Simulation summary

According to SCAN, B2 CsI (under 8 GPa) has an electron effective mass of 0.40 electron masses. As measured, CsI (CsCl type, Pm-3m) at ambient pressure has an electron mass of 0.42 m_e (band mass, not polaron mass).
At the DFT-PBE level, a free-standing 2D crystal of BiVBr6 shows an electron affinity of 5.72 eV.
At the DFT-PBE level, rock-salt ScN (space group Fm-3m) (-2.25% biaxial strain in the (001) plane) (remark: without LO-TO splitting) shows a highest zone-center phonon of 360 cm⁻¹. When ScN (Fm-3m) is measured, the highest zone-centre phonon is 340.7 cm⁻¹ (film, spectroscopic ellipsometry).
According to GW (G0W0@PBE), YScAl2N4 (space group #10) has a theoretical smallest direct gap of 1.537 eV.